DFT results

formula & symmetry & case & method & remark & result & measured \\
\hline
ordered Mg$_{0.25}$Zn$_{0.75}$O & No. 121 & - & HSE06@PBE & - & computed band gap 3.1 eV & Mg0.25Zn0.75O (alloy, wurtzite, P63mc): band gap 3.8 eV (film, 300 K, optical absorption) \\
Au$_3$Cu$_3$Sn$_2$ & No. 187 & -1% biaxial strain parallel to (0001) & r2SCAN meta-GGA & - & volume 17 Å³ per atom & - \\
SrCu$_2$Al$_2$O$_6$ & No. 140 & - & MACE-MPA-0 (machine-learned potential) & without LO-TO splitting & highest zone-center phonon 926 cm⁻¹ & - \\
LiI & No. 186 & -1.2% biaxial strain parallel to (0001) & DFT (PBE) & - & computed smallest direct gap 4.403 eV & LiI (P63mc): optical gap 6.12 eV (film, exciton spectrum) \\
TaC & No. 156 & - & DFT (PBEsol) & - & density of states within about 0.2 eV of the Fermi level 0.466 states/eV per atom & - \\
EuDy2O4 & Pnma & - & PBE+U & - & lattice constant a 10.14 Å; lattice constant b 3.430 Å; lattice constant c 11.99 Å & a = 10.067 Å (powder X-ray diffraction, on the paper's own axes) \\
ordered AlAs$_{0.5}$Sb$_{0.5}$ & No. 216 & - & DFT-LDA & - & computed band gap 0.4 eV & - \\
Ca$_2$Co$_3$Si$_4$ & No. 72 & - & DFT (PBE) & - & lattice constant a 9.712 Å; lattice constant b 11.13 Å; lattice constant c 5.409 Å & - \\